Calculated properties

Task: estimate the r2SCAN+rVV10 result for KB2PO6 (No. 9).
Answer: cell volume per atom 13.5 A^3/atom

Task: estimate the r2SCAN+D4 result for SbAsOSe2 (No. 14).
Answer: heat of formation -0.55 eV/atom

Task: estimate the DFT-r2SCAN result for MgNpO4 (No. 65).
Answer: net magnetic moment μ 0.00 μ_B/atom

Measurements on BiSBr (Pnma) find a density of 6.83 g/cm³ (298 K, X-ray).
Task: estimate the r2SCAN+D4 result for BiSBr (Pnma).
Answer: theoretical density 5.71 g/cc and decomposition energy (negative if stable) 43 meV/atom

Q: What does DFT-r2SCAN give for BaPdTe (No. 198)?
A: The theoretical band gap E_g is 1.06 eV.

Q: What does DFT-PBE give for Zr3Mo3Si2P (No. 189)?
A: The heat of formation is -0.77 eV/atom.

Task: estimate the derived from harmonic phonons (r2SCAN+U, with PBE+U's Born charges) result for Li2NiF4 (No. 55).
Answer: harmonic volumetric heat capacity at 298 K (r2SCAN+U) 3.48 MJ/(m³·K)

Q: What does DFT-r2SCAN give for ilmenite-type ZnGeO3 (No. 148)?
A: The smallest principal effective mass of holes is 1.87 mₑ, the largest principal effective mass of holes is 4.49 mₑ, the energy separation between the highest and second-highest valence bands at the VBM k-point is 0.32 eV, the closest approach in energy of the next band to the lowest conduction band in the vicinity of the CBM is 3.66 eV and the smallest separation ΔE_min to the next band for near-edge hole states is 0.00 eV.

Task: estimate the DFT-r2SCAN result for RbGeF3 (No. 160).
Answer: cell volume per atom 23.6 A^3/atom

Q: What does DFT-r2SCAN give for Li3H2F (No. 63)?
A: The ε(0) is 7.8.

Q: What does isotropic Eliashberg theory in PBEsol give for CaBeSi (No. 194)?
A: The isotropic Migdal–Eliashberg critical temperature is 0.0 K.

Q: What does DFT-HSE06 give for K2TiO3 (No. 63)?
A: The theoretical lowest direct bandgap is 5.18 eV.

Q: What does linear response in r2SCAN give for Pd2AgCd (No. 139)?
A: The electron-phonon coupling constant λ (r2SCAN) is 0.09.

In experiments on BAs (F-43m), the band gap is 1.82 eV (zincblende).
Task: estimate the DD-RSH-CAM with spin-orbit coupling result for c-BAs.
Answer: theoretical band gap E_g 1.73 eV

Q: What does DFT-r2SCAN give for CuAuSn2 (No. 164)?
A: The electrical resistivity of a square nanowire 8 nm wide at room temperature (r2SCAN) is 19.6 μΩ cm.

In the lab, ZnGeAs2 (I-42d) shows a band gap of 1.15 eV.
Task: estimate the DFT-HSE06 result for ZnGeAs2 (No. 33).
Answer: theoretical lowest direct bandgap 1.18 eV

Q: What does DFT-r2SCAN give for LiMg2Tl (Fm-3m)?
A: The plasma energy ħω_p (r2SCAN) is 4.05 eV, the electrical resistivity of a square nanowire 8 nm wide at room temperature (r2SCAN) is 61.5 μΩ cm, the Ziman resistivity ρ_e-ph at T = 77 K (r²SCAN) is 5.84 μΩ cm, the r2SCAN relative temperature coefficient of the electron-phonon resistivity, d(ln ρ)/dT, at room temperature is 0.35 % per K, the τ_Drude (300 K, r2SCAN) is 10.2 fs and the ρ_max/ρ_min over crystal directions in r2SCAN is 1.

Task: estimate the DFT-r2SCAN result for K2LaAu2Se2 (No. 166).
Answer: density of states at the Fermi energy 0.065 per eV per atom

Q: What does PBEsol, fully quasi-harmonic give for Ti2CH (No. 166)?
A: The average linear CTE at room temperature from full quasi-harmonic PBEsol calculations is 5.4 ppm/°C.

Q: What does optB86b-vdW give for Li4Bi2Te (Fmmm)?
A: The cell volume per atom is 25.2 A^3/atom.

Q: What does DFT-r2SCAN give for NaBa2AuO4 (P4/mmm)?
A: The net magnetic moment μ is 0.00 μ_B/atom.

Q: What does DFT-r2SCAN give for Zn8Al (R-3m)?
A: The ω_log (r2SCAN) is 12.1 meV, the defect-free London length λ_L with the r2SCAN functional is 30 nm, the ξ_0 (clean limit, r2SCAN) is 1656 nm and the λ_ep⟨(ħω)²⟩ with the r²SCAN functional is 137 meV².

Q: What does r2SCAN+D4 give for WSBr4 (I4)?
A: The net magnetic moment μ is 0.00 μ_B/atom.

Q: What does PBEsol, harmonic give for CaAu5 (No. 191) (element: Ca)?
A: The lowest non-acoustic phonon frequency at Γ using the PBEsol functional (negative values denote imaginary modes) is 31 cm⁻¹, the GGA-PBEsol frequency of the top Gamma-point phonon excluding the LO shift is 201 cm⁻¹, the PBEsol frequency of the softest cell-doubling mode (negative values denote imaginary modes) is 14 cm⁻¹, the GGA-PBEsol frequency of the leading phonon instability (negative, 0 if absent) is 0 cm⁻¹, the ω_max (PBEsol phonons) is 213 cm⁻¹ and the mean vibrational frequency calculated with the PBEsol functional is 94 cm⁻¹.

Q: What does DFT-r2SCAN give for Li2AlSi (No. 216)?
A: The net magnetic moment μ is 0.00 μ_B/atom.

Task: estimate the DFT-PBEsol result for CsPb3 (No. 194).
Answer: heat of formation -0.11 eV/atom

Q: What does HSE06+D3 give for Cd3IBr5 (No. 157)?
A: The heat of formation is -0.93 eV/atom.

Q: What does r2SCAN+rVV10 give for Hg3Po2Cl2 (I213)?
A: The theoretical density is 8.69 g/cc, the decomposition energy (negative if stable) is -49 meV/atom and the cohesive energy E_c is 1.88 eV/atom.

Q: What does DFT-HSE06 give for Hf3O4F4 (No. 65)?
A: The high-frequency dielectric constant is 3.07, the frequency of the softest optical mode at the Brillouin-zone center is 50 cm⁻¹ and the maximum zone-center phonon frequency with LO-TO splitting is 860 cm⁻¹.

Q: What does G0W0 with spin-orbit coupling give for Tl4SrV2O8 (No. 4)?
A: The theoretical band gap E_g is 3.84 eV.

Q: What does DFT-r2SCAN give for Hg2MoO4·H2O (No. 1)?
A: The net magnetic moment μ is 0.00 μ_B/atom.

Q: What does DFT-r2SCAN give for ZrTi2O6 (No. 136)?
A: The cell volume per atom is 11.2 A^3/atom.